DFT results

Experiment gives NbBr5 (P-1) a volume of 30.28 Å³/atom (215 K, diffraction). Calculations on NbBr5 in P-1 with DFT-r2SCAN yield a volume of 33.4 Å³ per atom. Experimentally, BaO2 (I4/mmm) has a refractive index of 1.775 (at 589 nm, middle principal value). With revPBE+D3, we obtain for CaC2-type BaO2 (remark: of the electrons alone, at long wavelengths) a refraction index of 1.87 and a double refraction of 0.0557. When PtS (P42/mmc) is measured, the formation enthalpy is -81.6 kJ/mol (cooperite). With BEEF-vdW, with its ensemble's spread, we obtain for cooperite (PtS) a ΔHf of -0.41 eV/atom. With vdW-DF2, we obtain for thenardite-type Cd2SiO4 a G_iso of 37.7 GPa, an aggregate Young's modulus of 101 GPa, an orientation-averaged Poisson's ratio of 0.338, a C11 of 157 GPa, a C12 of 54.6 GPa and a C13 of 112 GPa. As measured, Ca3Cr2Si3O12 (Ia-3d) has a bulk modulus of 162 GPa (uvarovite, garnet, single crystal, 298 K, adiabatic). With DFT-PBEsol, we obtain for uvarovite (Ca3Cr2Si3O12) a compression modulus of 156 GPa. With r2SCAN+D4, we obtain for Li3Al2 in R-3m a ΔHf of -0.18 eV/atom. Experiment gives ScCl3 (R-3) a formation enthalpy of -925 kJ/mol (298 K). With r2SCAN+rVV10, we obtain for ScCl3 in R-3 a ΔHf of -2.51 eV/atom. Calculations on CrF3 in R-3c with PBE0 yield a theoretical lowest direct bandgap of 6.02 eV. Calculations on calcite-type VBO3 with DFT-HSE06 yield a theoretical lowest direct bandgap of 2.90 eV. Calculations on cubic Laves phase ScAl2 with r2SCAN+rVV10 yield a volume of 17.9 Å³ per atom. In experiments on BiSBr (Pnma), the band gap is 1.95 eV (experimental value quoted from Springer Materials). Calculations on demicheleite-(Br) (BiSBr) with revPBE (remark: it relaxed far from the starting structure) yield a theoretical band gap Eg of 2.03 eV. Experimentally, MnFe2O4 (Fd-3m) has a formation enthalpy of -292.8 kcal/mol (spinel, 298 K, galvanic cell EMF). Calculations on spinel MnFe2O4 with PBE0 yield a ΔHf of -1.86 eV/atom. In experiments on Co2MnSi (Fm-3m), a = 5.66 Å (L2_1). Calculations on Heusler Co2MnSi in Fm-3m with DFT-PBE yield a unit-cell edge length a of 5.630 angstrom. With revPBE+D3, we obtain for Li2PbGeS4 in I-42m a ΔHf of -0.92 eV/atom. Calculations on Cs2W3O9(TeO3) in P63 with r2SCAN+D4 yield a ΔHf of -2.21 eV/atom. Calculations on YBCO (Ba2YCu3O7) with BEEF-vdW yield a net magnetization of 0.00 Bohr magnetons per atom.